Simulation summary

Experimentally, PbSeO3 (P21/m) has a band gap of 3.17 eV.
Task: estimate the PBE0@PBE result for PbSeO3 in P21/m.
Answer: calculated band gap 4.67 eV

Q: What does DFT-PBEsol give for the (11-20) face of C3GePb3Sn in P3m1 (3.9 Å film)?
A: The calculated band gap is 0.70 eV.

Q: What does PBE+D3(BJ) give for an isolated sheet of nickel(II) selenide in P4/nmm (2 layers)?
A: The calculated band gap is 0.00 eV.

Q: What does PBE+D3(BJ) give for an isolated sheet of tantalum(IV) sulfide in R-3m (5 layers)?
A: The calculated band gap is 0.00 eV.

In the lab, bulk PbS (Fm-3m) shows a band gap of 0.41 eV (bulk).
Task: estimate the DFT-HSE06 result for the (110) surface of galena (PbS) in Fm-3m (8.5 Å film).
Answer: calculated band gap 2.10 eV

Q: What does PBE0@PBE give for the (010) face of lanthanum orthoantimonate in Pbcn (12.9 Å film)?
A: The calculated band gap is 5.17 eV.

Task: estimate the DFT-PBEsol result for Ta3NbO10 in Cm.
Answer: calculated band gap 1.91 eV

Q: What does DFT-PBEsol give for the (100) face of BS4V in I-4 (5.0 Å film)?
A: The calculated band gap is 0.43 eV.

Q: What does DFT-PBEsol give for the (010) face of Si4TiV in Amm2 (6.9 Å film)?
A: The calculated band gap is 0.00 eV.

Experiment gives ZrS2 (P-3m1) a band gap of 1.68 eV (n-type).
Task: estimate the HSE06@PBE result for an isolated sheet of zirconium(IV) sulfide in P6_3mc (2 layers).
Answer: calculated band gap 2.02 eV

Task: estimate the HSE06@PBE result for AgBr8In2Rb in P-1.
Answer: calculated band gap 1.96 eV

Q: What does GW (G0W0 from PBEsol) give for InLi4O6V in Cm?
A: The calculated band gap is 5.09 eV.

Task: estimate the DFT-PBE result for the (11-20) face of As3BIn2 in P3m1 (6.1 Å film).
Answer: calculated band gap 0.30 eV

Experiment gives GaSb (F-43m) a band gap of 0.75 eV (zincblende, 300 K, direct).
Q: What does DFT-HSE06 give for zinc-blende GaSb in F-43m?
A: The calculated band gap is 0.47 eV.

Task: estimate the DFT-PBE result for Ge2Si3Sn in Cm (remark: doubtful: the gap is so narrow that the bands may be crossed or inverted).
Answer: calculated band gap 0.02 eV

As measured, MgGeN2 (Pna21) has a band gap of 4.28 eV (film, optical transmittance).
Q: What does HSE06@PBE give for the (11-20) face of magnesium germanium nitride in R3m (9.6 Å film)?
A: The calculated band gap is 1.93 eV.

Task: estimate the r2SCAN0 result for BrCl5CoNi2 in Cm.
Answer: calculated band gap 4.88 eV

Task: estimate the DFT-PBE result for an isolated sheet of NbSTe.
Answer: calculated band gap 0.00 eV

Task: estimate the DFT (LDA) result for an isolated sheet of MoSeTe in P6_3mc (1 layer).
Answer: calculated band gap 1.42 eV

Task: estimate the DFT-PBE result for the (11-20) face of AgInSTe in R3m (4.0 Å film).
Answer: calculated band gap 2.56 eV

In the lab, Te (P3121) shows a band gap of 0.34 eV (hexagonal).
Task: estimate the rVV10 result for trigonal tellurium.
Answer: calculated band gap 0.16 eV

Task: estimate the DFT-r2SCAN result for ordered In0.5Ga0.5Te0.5Se0.5 in Ima2.
Answer: calculated band gap 0.17 eV

Task: estimate the DFT-r2SCAN result for NbRu2Ti in P4/mmm.
Answer: calculated band gap 0.00 eV

Task: estimate the HSE06@PBE result for the (001) surface of KNaSe in Pnma (8.8 Å film).
Answer: calculated band gap 2.57 eV